Simulation summary

With MACE-MPA-0 (machine-learned potential), we obtain for Mo2W5 (C2/m, monoclinic) (biaxially strained by -1.6% in the (010) plane) a volume of 16 Å³ per atom.
In experiments on V2Zn2O7 (C2/m), the volume is 12.71 Å³/atom (diffraction). With DFT (PBE), we obtain for thortveitite-type V2Zn2O7 a volume of 13 Å³ per atom.
Calculations on Ga2ZnGeO6 (I4/m, tetragonal) with MACE-MPA-0 (machine-learned potential) yield a volume of 11 Å³ per atom.
With DFT-LDA, we obtain for HfSn2GeP4 (Cm, monoclinic) a volume of 25 Å³ per atom.